Calculated properties

hexagonal Ge3 N8 Si3 (P-6, No. 174) (-2.25% biaxial strain in the (0001) plane) was studied in PBEsol, where its a equals 7.686 angstrom, its cell length c equals 3.039 angstrom, its mass per unit volume equals 4.423 g/cm3, its ⟨d_NN⟩ equals 1.753 angstrom, its minimum first-shell distance around Ge equals 1.817 angstrom and its first-shell Ge bond distance (max.) equals 1.846 angstrom.
Within PBE, a sheet of TaWS4 is found to have an a of 3.272 angstrom, a cell length b of 5.685 angstrom, a ⟨d_NN⟩ of 2.437 angstrom, a vertical height h between the lowest and highest atoms of 3.139 angstrom, a minimum first-shell distance around Ta of 2.458 angstrom and a first-shell Ta bond distance (max.) of 2.481 angstrom.
Within PBEsol, rhombohedral C2 Cr1 Ta1 (R-3m, No. 166) (spins ferromagnetic) is found to have an a of 3.075 angstrom, a cell length c of 14.32 angstrom, a mass per unit volume of 10.92 g/cm3 and a ⟨d_NN⟩ of 2.116 angstrom.
Within PBEsol, tetragonal Al1 Ga1 N2 (P4/mmm, No. 123) is found to have an a of 2.927 angstrom, a cell length c of 4.143 angstrom, a mass per unit volume of 5.834 g/cm3, a ⟨d_NN⟩ of 2.070 angstrom, a minimum first-shell distance around N of 2.070 angstrom and a first-shell N bond distance (max.) of 2.071 angstrom.
orthorhombic Co5 Ge2 Pb2 Pd3 (Pmm2, No. 25) (at 4.5 GPa) was studied in PBE, where its a equals 4.247 angstrom, its cell length b equals 5.337 angstrom, its cell length c equals 7.592 angstrom, its mass per unit volume equals 11.33 g/cm3 and its ⟨d_NN⟩ equals 2.448 angstrom.
trigonal Cd1 Mg2 Se6 Zn3 (P3m1, No. 156) (+1% biaxial strain in the (11-20) plane) was studied in PBEsol, where its a equals 4.115 angstrom, its cell length c equals 20.46 angstrom, its mass per unit volume equals 4.645 g/cm3, its ⟨d_NN⟩ equals 2.493 angstrom, its minimum first-shell distance around Zn equals 2.449 angstrom and its first-shell Zn bond distance (max.) equals 2.499 angstrom.
rhombohedral C2 Ge1 Pb2 (R3m, No. 160) was studied in rVV10, where its a equals 3.893 angstrom, its cell length c equals 51.37 angstrom, its mass per unit volume equals 7.554 g/cm3, its ⟨d_NN⟩ equals 2.116 angstrom, its minimum first-shell distance around Ge equals 1.973 angstrom and its first-shell Ge bond distance (max.) equals 2.484 angstrom.
cubic Cd1 I3 K1 (Pm-3m, No. 221) (at 4 GPa) was studied in r2SCAN, where its a equals 5.687 angstrom, its mass per unit volume equals 4.806 g/cm3, its ⟨d_NN⟩ equals 3.079 angstrom, its minimum first-shell distance around Cd equals 2.843 angstrom, its first-shell Cd bond distance (max.) equals 2.843 angstrom and its ΔV/V_0 equals -12.32 %.
Within PBE+D3(BJ), orthorhombic Al1 B3 N3 P1 (Pmm2, No. 25) is found to have an a of 2.614 angstrom, a cell length b of 6.485 angstrom, a cell length c of 6.401 angstrom, a mass per unit volume of 2.026 g/cm3 and a ⟨d_NN⟩ of 1.496 angstrom.
HgZnTe2 (P3m1) was studied in PBEsol, where its a equals 4.435 angstrom, its cell length c equals 7.326 angstrom, its mass per unit volume equals 6.936 g/cm3, its ⟨d_NN⟩ equals 2.685 angstrom, its minimum first-shell distance around Hg equals 2.787 angstrom and its first-shell Hg bond distance (max.) equals 2.795 angstrom.
orthorhombic Al1 H2 Sc1 Te2 (Pmm2, No. 25) (at 16 GPa) was studied in PBEsol, where its a equals 3.363 angstrom, its cell length b equals 3.796 angstrom, its cell length c equals 6.453 angstrom, its mass per unit volume equals 6.636 g/cm3, its ⟨d_NN⟩ equals 2.196 angstrom and its minimum first-shell distance around H equals 1.898 angstrom.
monoclinic Pt2 S2 Se1 Te1 (Cm, No. 8) (-3% uniaxial strain along [100]) was studied in LDA, where its a equals 11.10 angstrom, its cell length b equals 3.766 angstrom, its cell length c equals 6.422 angstrom, its mass per unit volume equals 9.756 g/cm3, its ⟨d_NN⟩ equals 2.450 angstrom and its minimum first-shell distance around Te equals 2.621 angstrom.
monoclinic Al1 Mn2 Sb1 (P2_1, No. 4) (-1% uniaxial strain along [001]) was studied in PBE, where its a equals 4.956 angstrom, its cell length b equals 5.000 angstrom, its cell length c equals 4.894 angstrom, its mass per unit volume equals 7.083 g/cm3, its ⟨d_NN⟩ equals 2.529 angstrom and its minimum first-shell distance around Al equals 2.507 angstrom.
monoclinic Hf1 N8 Zr7 (C2/m, No. 12) (-0.75% biaxial strain in the (001) plane) was studied in PBEsol, where its a equals 11.04 angstrom, its cell length b equals 6.384 angstrom, its cell length c equals 5.600 angstrom, its mass per unit volume equals 8.277 g/cm3, its ⟨d_NN⟩ equals 2.252 angstrom and its minimum first-shell distance around Zr equals 2.265 angstrom.
Within r2SCAN, orthorhombic Ag3 W4 (Fmm2, No. 42) (-3% uniaxial strain along [001]) is found to have an a of 3.210 angstrom, a cell length b of 4.417 angstrom, a cell length c of 31.85 angstrom, a mass per unit volume of 15.57 g/cm3, a ⟨d_NN⟩ of 2.720 angstrom and a minimum first-shell distance around Ag of 2.730 angstrom.
orthorhombic SiS2 (Ibam, No. 72) (at 4 GPa) was studied in PBE+D3(BJ), where its a equals 5.151 angstrom, its cell length b equals 8.620 angstrom, its cell length c equals 5.411 angstrom, its mass per unit volume equals 2.549 g/cm3, its ⟨d_NN⟩ equals 2.124 angstrom and its minimum first-shell distance around Si equals 2.124 angstrom. Measurements on SiS2 (Ibam) find a = 5.564 Å (structure determination, on the paper's own axes). Measurements on SiS2 (Ibam) at ambient pressure find a density of 2020 kg/m³ (298 K).